DFT results

Calculations on LaTaO4 (P-4m2) with LAK yield a volume per atom of 13.0 Å3/atom. When LaTaO4 (Cmc21) is measured, the volume is 13.70 Å³/atom (diffraction). Calculations on HfZr$_{2}$TaMo$_{2}$ (Imm2, orthorhombic) (+3% biaxial strain parallel to (001)) with SevenNet-l3i5 (machine-learned potential) yield a strain energy of 16.15 meV atom⁻¹ and an average in-plane stress (σ$_{xx}$ + σ$_{yy}$)/2 (tensile > 0) of 4.061 GPa. Calculations on Pt$_{3}$TeSe$_{5}$ (P3m1, trigonal) (+4.5% biaxial strain parallel to (0001)) with PBE+D3(BJ) yield a volume per atom of 21.0 Å3/atom. With AM05, we obtain for CoAlO$_{3}$ (R$\bar{3}$, rhombohedral) a calculated band gap E$_{g}$ of 1.01 eV. With DFT-PBEsol, we obtain for Al$_{2}$TaNbO$_{8}$ (Cm, monoclinic) (+3% uniaxial deformation along [100], cell otherwise fixed) an avg. NN distance r$_{NN}$ of 1.851 Å, a min. O–1NN distance of 1.778 Å and a longest O bond length in the first coordination shell of 2.014 Å. Calculations on ScInN$_{2}$ (R$\bar{3}$m, rhombohedral) with DFT-PBE yield a calculated minimum direct band gap of 2.267 eV. Calculations on LiGeH3O3 (Pna21) with r2SCAN+D3(BJ) yield a conduction-band effective mass of 1.00 m_e. Calculations on InAl$_{3}$N$_{4}$ (P$\bar{6}$m2, hexagonal) with GW (G0W0 from PBEsol) yield a calculated band gap E$_{g}$ of 3.22 eV. With SevenNet-l3i5+D3(BJ) (machine-learned potential), we obtain for HfZr$_{2}$TiO$_{8}$ (I$\bar{4}$2m, tetragonal) (ε_[100] = +3%, uniaxial) a volume per atom of 11.2 Å3/atom. With PET-OMat-S (machine-learned potential), we obtain for β-LiPb (Pm$\bar{3}$m, cubic) a ΔE$_{f}$ of -0.29 eV/atom. When it is measured, the formation enthalpy is -61.2 kJ/mol, or -0.317 eV/atom (β-brass type, 298 K). With MACE-MPA-0 (machine-learned potential), we obtain for HfZr2NbO8 (I-4) (-1% uniaxial strain along [001]) a volume per atom of 11.4 Å3/atom. Calculations on CoNi$_{2}$Cu (P2/m, monoclinic) with MACE-MPA-0 (machine-learned potential) yield a ΔE$_{f}$ of 0.08 eV/atom. Calculations on B$_{6}$N$_{5}$P (R32, rhombohedral) (external pressure of 1 GPa) with optB88-vdW yield a calculated band gap E$_{g}$ of 1.79 eV. Calculations on cubic LaCoO$_{3}$ (external pressure of 3 GPa) with WC yield a magnetization M of 0.27 Bohr magnetons per atom. When LaCoO3 (perovskite, pseudocubic) is measured, the saturation moment per atom is 0.7 μB (10 K, per Co, at 25 kOe in plane; epitaxial film, tensile-strained on SrTiO3/Si(100), SQUID magnetometry). With PET-OMat-S+D3(BJ) (machine-learned potential), we obtain for Mg3CdZn2O6 (P3m1) a volume per atom of 10.2 Å3/atom. Calculations on BrF$_{3}$ (Cmc2$_{1}$, orthorhombic) with PBEsol+D3 yield a conduction-band effective mass of 1.49 m_e. With DFT-PBE, we obtain for magnetite (Fe$_{3}$O$_{4}$) (+2.4% uniaxial deformation along [111], cell otherwise fixed) (remark: not the ground state; doubtful) a strain energy of 3.617 meV atom⁻¹. With DFT (LDA), we obtain for Ge2SiN4 (Pm) (-1% uniaxial strain along [010]) a strain energy of 1.591 meV atom⁻¹ and a uniaxial tensile stress (negative in compression) of -4.312 GPa. With mBJ, we obtain for MnI$_{2}$ (C2/m, monoclinic) a m$_{h}$* (harmonic average over directions) of 0.813 m_e and a largest local spin magnetic moment μ$_{spin}$ of 4.438 Bohr magnetons. In the lab, MnI2 (trigonal, P-3m1) shows an ordered moment of 4.6 μB (for Mn, 1.3 K). With DFT-PBE, we obtain for w-BN (P6$_{3}$mc, hexagonal) (-1.2% biaxial strain parallel to (0001)) a frequency of the lowest Γ-point optical mode (negative values denote imaginary frequencies) of 474.4 cm⁻¹. With MACE-MPA-0+D3(BJ) (machine-learned potential), we obtain for LaLuAl2O6 (P-3m1) a ΔE$_{f}$ of -3.41 eV/atom. Calculations on B1 TaC with rSCAN yield a ΔE$_{f}$ of -0.74 eV/atom. In the lab, it shows a formation enthalpy of -34.3 kcal/mol (298 K). With DFT-PBE, we obtain for Ba$_{2}$VNiO$_{6}$ (P4/mmm, tetragonal) a volume per atom of 12.8 Å3/atom. With DFT-PBE, we obtain for BaCaYNbO$_{6}$ (F$\bar{4}$3m, cubic) a density of 5.083 g/cm3, an avg. NN distance r$_{NN}$ of 2.210 Å, a lattice parameter along the a axis of 8.410 Å and a mean bond length between the Nb site and its 6 nearest neighbours of 1.991 Å.